Calculated properties

Task: estimate the PET-OMAD-S (machine-learned potential) result for BaAu2P4 [Fddd].
Answer: cell volume per atom 22 A^3/atom
Measurements on it find a volume of 22.54 Å³/atom (293 K, diffraction).

Q: What does DFT-HSE06 give for CuSr [P6_3/mmc]?
A: The calculated band gap Eg is 0.0 eV.

Q: What does TPSSh give for C6H7BrO3 [P1]?
A: The calculated band gap Eg is 5.8 eV.

Task: estimate the HISS result for CoNi5In2 [I4/mmm] (remark: doubtful: the cell isn't fully relaxed).
Answer: cell volume per atom 14 A^3/atom

Q: What does B1WC give for C6H18AlCl3N2 [Pnma]?
A: The calculated band gap Eg is 7.3 eV.

Q: What does DFT-r2SCAN give for B2 MnPd [Pm-3m] (-2.4% biaxial strain in the (001) plane) (remark: not the ground state)?
A: The density of states within about 0.2 eV of the Fermi energy is 0.365 states/eV per atom, the average vF is 6.402 10⁵ m/s, the spin polarization near the Fermi level is -24.80 %, the largest on-site spin moment is 4.259 μ_B, the element-resolved orbital moment for the most magnetic element is 0.000 μ_B and the direction-averaged in-plane stress σip (positive for tension) is 1.051 GPa.
Experiment gives unstrained MnPd (P4/mmm) an ordered moment of 4.4 μB (for Mn, neutron diffraction).

Q: What does Stillinger-Weber (force field) give for CdHg2Te5Zn2 [R3m]?
A: The lowest optical phonon frequency at Γ (imaginary shown as negative) is 25.02 cm-1.

Q: What does SCAN+rVV10 give for β-O2Pb [P4_2/mnm]?
A: The cell volume per atom is 14 A^3/atom.
As measured, O2Pb (P42/mnm) has a volume of 13.87 Å³/atom (diffraction).

Q: What does DFT-PBEsol give for GaO6Y3 [Cmc2_1] (at 2.5 GPa)?
A: The electron effective mass is 0.47 m_0.

Q: What does rev-vdW-DF2 give for Bi5S4SbTe5 [P3m1]?
A: The cell volume per atom is 30 A^3/atom.

Task: estimate the r²SCAN+D3(BJ) result for AgAu3Ga4O8 [R-3m] (remark: doubtful: it includes the strain energy of another functional's geometry).
Answer: formation energy per atom -1.4 eV per atom

Q: What does DFT-PBEsol give for Al3Ba2Cd4Mg [P-4m2]?
A: The density of states within about 0.2 eV of the Fermi energy is 0.615 states/eV per atom, the modulus of rigidity (Hill average) is 21.13 GPa, the aggregate Young's modulus Y (VRH) is 54.90 GPa, the elastic stiffness constant C11 is 75.50 GPa, the elastic stiffness constant C12 is 21.56 GPa and the elastic stiffness constant C13 is 39.85 GPa.

Q: What does DFT-PBEsol give for Al2InMn [I4/mmm]?
A: The element-resolved orbital moment for the most magnetic element is 0.033 μ_B.

Q: What does rev-vdW-DF2+U+SOC give for Br2OPu2S [P-4m2]?
A: The calculated band gap Eg is 1.5 eV.

Q: What does DFT-PBEsol give for GeIrTa [P-42m]?
A: The cell volume per atom is 18 A^3/atom.

Task: estimate the r²SCAN+D3(BJ) result for hcp Ar [P6_3/mmc].
Answer: calculated minimum direct band gap 9.581 eV
As measured, Ar (solid, Fm-3m) has a band gap of 14.3 eV (solid, not at room temperature).

Task: estimate the MACE-MPA-0 (machine-learned potential) result for Ni2PdTa3 [P4/mmm].
Answer: lowest optical phonon frequency at Γ (imaginary shown as negative) 62.62 cm-1

Task: estimate the GW (G0W0 from PBEsol) result for LiF2H [R-3m].
Answer: calculated minimum direct band gap 12.69 eV

Task: estimate the DFT (LDA) result for C7H7NO3Se [P-1].
Answer: calculated minimum direct band gap 1.591 eV

Task: estimate the r²SCAN+rVV10 result for MnPd4Ti3 [P4/mmm].
Answer: density of states within about 0.2 eV of the Fermi energy 0.559 states/eV per atom

Task: estimate the DFT-PBEsol result for Ag2LiPt5 [I4/mmm] (+3% biaxial strain in the (001) plane, other dimensions held).
Answer: density of states within about 0.2 eV of the Fermi energy 0.683 states/eV per atom, energy difference ΔE with respect to the unstrained lattice 32.61 meV/atom and direction-averaged in-plane stress σip (positive for tension) 11.05 GPa

Q: What does r²SCAN+rVV10 give for Cd2O6Sn3Zn [P4mm]?
A: The a-axis lattice constant is 3.903 Å, the length of lattice vector c is 12.16 Å, the density is 6.652 g/cm^3 and the average nearest-neighbor distance is 2.150 Å.

Q: What does DFT-PBEsol give for CuHfLa3S7 [P6_3]?
A: The calculated minimum direct band gap is 1.881 eV.

Task: estimate the SevenNet-l3i5 (machine-learned potential) result for Ti2V6Zr [C2/m] (at 5 GPa).
Answer: cell volume per atom 15 A^3/atom